Calculated properties

[HSE06 with spin-orbit coupling] CuMg2InS4 (I-42m): electron density-of-states effective mass on the n side = 0.27 mₑ, theoretical excess of the smallest direct bandgap over the fundamental bandgap = 0.00 eV
[r2SCAN+rVV10] AgAlTe₄Zn₂ (I-42m): κ_L along the highest-κ direction at room temperature (r2SCAN, BTE) = 4.67 W/m-K
[r2SCAN+rVV10] Hf₂Sb₃Sc₃ (P6₃/mcm): K_0 = 99 GPa
[r2SCAN+rVV10] AsBiSnZn (R3m): cell volume per atom = 29.6 Å³ per atom
[phonons alone in r2SCAN, at 300 K] Se₃Y₄ (Cmmm): electron MFP at room temperature from r²SCAN = 3.9 nm
[r2SCAN+rVV10] (101) defect chalcopyrite Ga₂Se₄Zn surface (I-4): E_surf = 0.62 J/m^2
[r2SCAN] In₃S₆Sc (R3): cell volume per atom = 22.1 Å³ per atom
[r2SCAN] Ba₂O₆TeZn (C2/m): G = 52 GPa, elastic modulus = 136 GPa
[r2SCAN+rVV10] (010) Ag₂GeHgS₄ surface (Pc): ionization energy = 5.94 eV
[r2SCAN] Ni₆Rh₇ (R-3m): total magnetic moment per atom = 0.78 μ_B/atom
[r2SCAN+rVV10] orthorhombic DyInO₃: density = 8.45 g/cm3, ΔE vs. competing phases = 27 meV atom⁻¹
[HSE06] scheelite-type MoO₄Sr (I4₁/a): theoretical smallest direct gap = 5.22 eV
[r2SCAN] (311) Al₂Ge₃Y₂ surface (C2/m): WF = 3.94 eV
[r2SCAN] (31-1) Au₃Pd₄ surface (C2/m): WF = 5.30 eV
[HSE06+D3] Bi₂S₃ (Pnma): theoretical VBM–CBM gap = 1.86 eV; vs experiment: band gap = 1.3 eV (direct)
[linear response in r2SCAN] CoGa₃GeY (I4mm): λ_ep = 0.34
[DD-RSH-CAM with spin-orbit coupling] Cd₂O₃Zn (Imm2): theoretical E_g^dir − E_g (DD-RSH-CAM) = 0.00 eV
[HSE06] GeLi₂MgTe₄ (I-4): total magnetic moment per atom = 0.00 μ_B/atom
[r2SCAN+rVV10] Au₄Ga₄K (P4₂/nmc) (remark: with spin-orbit coupling): ΔE vs. competing phases = 51 meV atom⁻¹
[r2SCAN] FeGe₂ (I4/mcm): photon-energy span of the hyperbolic band = 0.00 eV, C* = 2, CIELAB L* = 80, a* (redness/greenness) = 1, color coordinate b* = -2, smallest principal plasma frequency ħω_p = 2.24 eV
[HSE06] In2W3O12 (Pbcn): E_form = -2.02 eV atom⁻¹
[r2SCAN+DMFT at 600 K with a fixed double counting, paramagnetic, from the conductivity under 0.5 eV] Mn3Pt5 (Cmmm): ħω_p (DMFT, σ(ω) integrated from 0 to 0.5 eV) = 4.85 eV
[phonons at Γ and the response to a field (r2SCAN+rVV10)] rhombohedral Bi2Te3 (R-3m), temperature: 600, bands: hse06, carriers: holes, doping: 19: static relative permittivity supplied to AMSET = 73.5, ħω_po = 16 meV
[r2SCAN, from the optical spectrum] Tb3Ni2Ga9 (Immm): plasma frequency of the Drude term = 3.95 eV
[Boltzmann equation in r2SCAN+U] CaNi(CO3)2 (R-3): relative contribution of phonon coherences to the lattice thermal conductivity at room temperature (BTE, r2SCAN+U) = 5.00 %, average phonon linewidth-to-frequency ratio at room temperature from the Boltzmann transport equation with r2SCAN+U = 1.70 %
[HSE06] Ag₂GaInO₄ (P2/m): theoretical smallest direct gap = 1.78 eV
[r2SCAN] O₆RuSr₄ (R-3c): E_form = -2.59 eV atom⁻¹
[r2SCAN+rVV10] Ga₄MnS₈Zn (P-4): cell volume per atom = 21.0 Å³ per atom
[r2SCAN+U] orthorhombic LiO₅PTi: E_form = -2.89 eV atom⁻¹
[r2SCAN] Cu₂GeSSe₂ (Imm2): total magnetic moment per atom = 0.00 μ_B/atom
[HSE06] O₂₀SnTi₉ (C2/m): E_form = -3.02 eV atom⁻¹
[HSE06+D3] As₂Te₃ (Pnma): cell volume per atom = 27.1 Å³ per atom; vs experiment: As2Te3 (C2/m): volume = 28.35 Å³/atom (300 K, diffraction)